Task: estimate the DFT (PBE) result for CoCuAl in Pmmm, No. 47.
Answer: DOS near E$_{F}$ (about ±0.2 eV) 0.899 states/eV per atom, spin polarization near the Fermi level -64.72 % and maximum atom-resolved spin moment 1.762 μ_B

Q: What does DFT-LDA give for a nanosheet of niobium disulphide (ε$_{yy}$ = +3%, other strain components zero, y in-plane and ⊥ shortest lattice vector)?
A: The DOS near E$_{F}$ (about ±0.2 eV) is 0.912 states/eV per atom.

Q: What does DFT (PBEsol) give for NiGaZn2 in P4/mmm (+1.5% biaxial strain in the (001) plane)?
A: The DOS near E$_{F}$ (about ±0.2 eV) is 0.378 states/eV per atom.

Q: What does rev-vdW-DF2 give for TaWS$_{4}$ in P$\bar{6}$m2, No. 187 (biaxially strained by -1.5% in the (0001) plane)?
A: The DOS near E$_{F}$ (about ±0.2 eV) is 0.402 states/eV per atom, the E$_{strained}$ − E$_{unstrained}$ is 7.654 meV per atom and the mean in-plane normal stress in the tension-positive convention is -4.318 GPa.

Task: estimate the rSCAN result for WV$_{3}$Si$_{2}$Ge$_{2}$ in Pm, No. 6 (strained +1.5% in shear between [010] and [100]).
Answer: DOS near E$_{F}$ (about ±0.2 eV) 0.584 states/eV per atom

Task: estimate the DFT (PBE) result for aluminum.
Answer: DOS near E$_{F}$ (about ±0.2 eV) 0.388 states/eV per atom, shear modulus (VRH average) 35.95 GPa, Hill-averaged Young's modulus 94.04 GPa, ΔE relative to P63/mmc -15.75 meV per atom, Poisson's ratio from the Hill-averaged bulk and shear moduli 0.308 and longitudinal wave speed c$_{L}$ in a polycrystal 6.860 km/s
In experiments on it, the shear modulus is 25 GPa, the Young's modulus is 72 GPa (fcc, 293 K), the Poisson's ratio is 0.33 (fcc) and the longitudinal speed of sound is 6.42 km/s (polycrystal, 295 K).

Q: What does PBE+D3(BJ) give for TaPF in P3m1, No. 156 (uniaxial ε_[1$\bar{1}$00] = +2%, ε$_{⊥}$ = 0)?
A: The DOS near E$_{F}$ (about ±0.2 eV) is 0.671 states/eV per atom, the average Fermi velocity is 3.628 10⁵ m/s, the E$_{strained}$ − E$_{unstrained}$ is 3.046 meV per atom and the applied uniaxial stress (σ > 0 for tension) is 3.071 GPa.

Task: estimate the DFT (PBEsol) result for CuGaCr$_{2}$Se$_{6}$ in R3, No. 146.
Answer: DOS near E$_{F}$ (about ±0.2 eV) 0.341 states/eV per atom, spin polarization near the Fermi level 54.34 % and maximum atom-resolved spin moment 2.381 μ_B

Task: estimate the DFT (PBE) result for ZrTiPt$_{2}$Si$_{4}$ in Pm, No. 6 (biaxially strained by +1.5% in the (010) plane).
Answer: DOS near E$_{F}$ (about ±0.2 eV) 0.360 states/eV per atom, E$_{strained}$ − E$_{unstrained}$ 3.513 meV per atom and mean in-plane normal stress in the tension-positive convention 2.490 GPa

Q: What does r2SCAN meta-GGA give for BaCaNb$_{2}$O$_{6}$ in P4/mmm, No. 123 (+1.5% strain applied along the [100] axis)?
A: The DOS near E$_{F}$ (about ±0.2 eV) is 0.252 states/eV per atom, the E$_{strained}$ − E$_{unstrained}$ is 2.362 meV per atom and the applied uniaxial stress (σ > 0 for tension) is 3.958 GPa.

Q: What does DFT (PBEsol) give for Fe3N in P6322 (+1% biaxial strain in the (11-20) plane)?
A: The DOS near E$_{F}$ (about ±0.2 eV) is 0.857 states/eV per atom, the spin polarization near the Fermi level is -37.32 %, the maximum atom-resolved spin moment is 2.006 μ_B and the mean in-plane normal stress in the tension-positive convention is 3.577 GPa.
Measurements on unstrained Fe3N (P6322) find an ordered moment of 2 μB (powder, for Fe, SQUID magnetometry).

Q: What does LDA (VWN) give for ZrNb$_{2}$N$_{3}$ in Immm, No. 71?
A: The DOS near E$_{F}$ (about ±0.2 eV) is 0.389 states/eV per atom.

Q: What does DFT (PBEsol) give for Ni$_{2}$RhAl$_{3}$ in P4/mmm, No. 123?
A: The DOS near E$_{F}$ (about ±0.2 eV) is 0.378 states/eV per atom.

Task: estimate the PW91 result for α-tantalum metal.
Answer: DOS near E$_{F}$ (about ±0.2 eV) 1.315 states/eV per atom and average Fermi velocity 6.129 10⁵ m/s

Task: estimate the r2SCAN meta-GGA result for samarium monotelluride in P6$_{3}$/mmc, No. 194 (starting model isostructural with NiAs).
Answer: DOS near E$_{F}$ (about ±0.2 eV) 2.348 states/eV per atom, average Fermi velocity 0.507 10⁵ m/s, spin polarization near the Fermi level 98.46 % and maximum atom-resolved spin moment 5.476 μ_B

Task: estimate the PBE+D3(BJ) result for HfVPtSe$_{6}$ in P3m1, No. 156.
Answer: DOS near E$_{F}$ (about ±0.2 eV) 0.327 states/eV per atom, spin polarization near the Fermi level 65.13 % and maximum atom-resolved spin moment 1.397 μ_B

Q: What does DFT (PBEsol) give for α-titanium in P6$_{3}$/mmc, No. 194 (+1% equibiaxial strain in (0001), other strain components zero)?
A: The DOS near E$_{F}$ (about ±0.2 eV) is 1.073 states/eV per atom, the average Fermi velocity is 2.745 10⁵ m/s, the E$_{strained}$ − E$_{unstrained}$ is 0.953 meV per atom and the mean in-plane normal stress in the tension-positive convention is 2.662 GPa.

Q: What does r2SCAN meta-GGA give for B2 CaCd?
A: The DOS near E$_{F}$ (about ±0.2 eV) is 0.595 states/eV per atom and the average Fermi velocity is 7.954 10⁵ m/s.

Task: estimate the DFT (PBE) result for Zr$_{2}$TiN$_{2}$O in I4/mmm, No. 139.
Answer: DOS near E$_{F}$ (about ±0.2 eV) 0.499 states/eV per atom

Task: estimate the vdW-DF-C09 result for PbAg4Sb2 in R-3m (on the lattice of NaAg4Sb2).
Answer: DOS near E$_{F}$ (about ±0.2 eV) 0.230 states/eV per atom

Task: estimate the optB88-vdW result for AgGaSeTe in P4mm, No. 99 (same cell size and shape as InGaSeTe) (remark: doubtful).
Answer: DOS near E$_{F}$ (about ±0.2 eV) 0.540 states/eV per atom

Q: What does r2SCAN meta-GGA give for hcp scandium (remark: doubtful)?
A: The DOS near E$_{F}$ (about ±0.2 eV) is 1.922 states/eV per atom and the average Fermi velocity is 2.359 10⁵ m/s.

Q: What does DFT (PBE) give for La2Co3 in Cmce (+3% uniaxial strain along [100])?
A: The DOS near E$_{F}$ (about ±0.2 eV) is 0.994 states/eV per atom, the spin polarization near the Fermi level is -30.52 %, the maximum atom-resolved spin moment is 0.816 μ_B, the E$_{strained}$ − E$_{unstrained}$ is 2.356 meV per atom and the applied uniaxial stress (σ > 0 for tension) is 1.149 GPa.
Measurements on unstrained La2Co3 (Cmce) find an ordered moment of 0.35 μB (powder, for Co, neutron diffraction).

Task: estimate the r2SCAN meta-GGA result for Ca$_{2}$TiRuO$_{6}$ in P4/mmm, No. 123 (same cell size and shape as Sr$_{2}$TiRuO$_{6}$).
Answer: DOS near E$_{F}$ (about ±0.2 eV) 0.131 states/eV per atom and spin polarization near the Fermi level -93.43 %

Task: estimate the DFT (PBEsol) result for Cu$_{4}$PtNi$_{2}$Al in R$\bar{3}$m, No. 166 (external pressure of 3 GPa).
Answer: DOS near E$_{F}$ (about ±0.2 eV) 0.501 states/eV per atom

Task: estimate the WC result for AuIn$_{2}$Sb$_{2}$ in P$\bar{1}$, No. 2 (biaxially strained by -0.75% in the (001) plane).
Answer: DOS near E$_{F}$ (about ±0.2 eV) 0.393 states/eV per atom

Q: What does DFT (PBE) give for WMoN$_{2}$ in P$\bar{3}$m1, No. 164 (strained +5.4% in shear between [0001] and [11$\bar{2}$0])?
A: The DOS near E$_{F}$ (about ±0.2 eV) is 0.443 states/eV per atom and the average Fermi velocity is 7.184 10⁵ m/s.

Task: estimate the DFT (PBE) result for ZrTiSi$_{2}$ in Pmc2$_{1}$, No. 26 (-0.5% strain applied along the [001] axis).
Answer: DOS near E$_{F}$ (about ±0.2 eV) 0.289 states/eV per atom

Q: What does DFT (PBE) give for LiRh in P$\bar{6}$m2, No. 187?
A: The DOS near E$_{F}$ (about ±0.2 eV) is 0.886 states/eV per atom, the polarization-averaged intraband plasma energy is 6.991 eV, the in-plane Drude plasma frequency is 8.547 eV, the product of resistivity and electron mean free path, averaged over directions is 7.382 10⁻¹⁶ Ω m², the basal-plane ρλ is 4.942 10⁻¹⁶ Ω m² and the (ρλ)_c is 581.9 10⁻¹⁶ Ω m².

Task: estimate the r2SCAN meta-GGA result for Pb2ZrRuO6 in Fm-3m.
Answer: DOS near E$_{F}$ (about ±0.2 eV) 0.283 states/eV per atom and spin polarization near the Fermi level -100 %

Q: What does revTPSS give for Os4Hg3Si3 in C2/m?
A: The DOS near E$_{F}$ (about ±0.2 eV) is 0.596 states/eV per atom.

Task: estimate the DFT-LDA result for MnCoB$_{2}$ in Pmn2$_{1}$, No. 31 (-0.5% strain applied along the [100] axis).
Answer: DOS near E$_{F}$ (about ±0.2 eV) 0.474 states/eV per atom, spin polarization near the Fermi level -49.27 % and maximum atom-resolved spin moment 1.835 μ_B